Crystal & Space group & Theory & Volume [Å³ per atom] & measured \\
\hline
rock-salt SnAs & Fm-3m & DFT-LDA & 22.7 & - \\
skutterudite CoSb$_3$ & - & r²SCAN & 23.2 & volume = 23.69 Å³/atom (diffraction) \\